{"formula": "TaHfC", "sg": "R3m, rhombohedral", "xc": "PET-OMAD-S (machine-learned potential)", "shear modulus (Hill average) [GPa]": 38.10, "Young's modulus (Hill average) [GPa]": 106.2, "elastic constant C11 [GPa]": 292.3, "elastic constant C12 [GPa]": 118.1, "elastic constant C13 [GPa]": 98.26, "elastic constant C33 [GPa]": 294.0}
{"formula": "hcp magnesium", "xc": "GGA-PBEsol", "volume [Å³ per atom]": 22.5, "experimental value": "volume = 23.24 Å³/atom (diffraction)"}